According to PBE, Tl3Cl2I (space group No. 187) has a minimum optical phonon frequency ω_min at the Γ point (imaginary modes negative) of 19.22 cm⁻¹.
According to HSE06, SnZn2SiO6 (space group No. 146) (remark: doubtful: it includes the strain energy of another functional's geometry) has an energy of mixing ΔE_mix (reference states: ZnSnO3 and ZnSiO3, both in space group R3c) of 13.31 meV/atom.
According to HSEsol, Ga3PAsSb(100) (space group No. 44) (thickness t = 4.0 Å) has a conduction band minimum below the vacuum level of 3.54 eV.
According to PBEsol, the (110) surface of MnFe2Co (space group P4mm) (3.9 Å film) has an avg. NN distance rNN of 2.354 Å, a geometric slab thickness excluding atomic radii of 2.537 Å and a minimum atomic pair distance r_min of 2.322 Å.
At the PBE level, AuPt3(001) (space group No. 15) (thickness t = 4.6 Å) shows a specific surface energy of 1.57 J/m2.
According to PBEsol, a slab cut parallel to the (10-11) plane of NbNaO3 (~9 Å thick, outermost O replaced by Se) has an E_vac − E_VBM of 6.24 eV.
According to r²SCAN, the neutral point defect Ti_Nb in NbTi5 (space group No. 191) (Ti-rich environment, 36 atoms per supercell) has an E_f of -0.02 eV.
According to PW91, B3 AlSb(110) (thickness t = 6.6 Å) has an E_vac − E_VBM of 4.83 eV. In experiments on it, the ionisation energy is 5.22 eV ((110) face).
According to PBEsol, AgMo(010) (space group No. 11) (thickness t = 10.2 Å) has a workfunction of 4.61 eV.
At the SevenNet-l3i5 (machine-learned potential) level, InSb-I(110) (thickness t = 7.0 Å) shows a specific surface energy of 0.31 J/m2.
According to PBEsol, the neutral point defect V_Ta in alpha-Ta2C (space group No. 164) (C-rich environment, 27 atoms per supercell) has an E_f of 4.43 eV.
At the PBEsol level, MoZrN2 (space group No. 187) (remark: without LO-TO splitting) shows a top zone-centre optical mode of 567 cm⁻¹.
At the LDA level, zinc-blende CdTe(110) (space group No. 216) (thickness t = 11.7 Å) shows a theoretical minimum direct energy gap of 1.359 eV. Measurements on bulk CdTe (F-43m) find a band gap of 1.56 eV (bulk).
At the PBE level, the neutral point defect As_In (site 2 of 2) in ordered In0.8Ga0.2As (space group No. 8) (30-atom supercell, elemental reference states) shows an E_f of 1.53 eV.
At the LDA level, the (110) surface of MnNiZn2 (space group P4/mmm) (7.4 Å film) shows an avg. NN distance rNN of 2.432 Å, a geometric slab thickness excluding atomic radii of 5.700 Å and a minimum atomic pair distance r_min of 2.386 Å.
At the PW91 level, the (100) surface of FeB-type HfSi (space group Pnma) (10.4 Å film) (remark: doubtful: it includes the strain energy of another functional's geometry) shows a specific surface energy of 2.39 J/m2.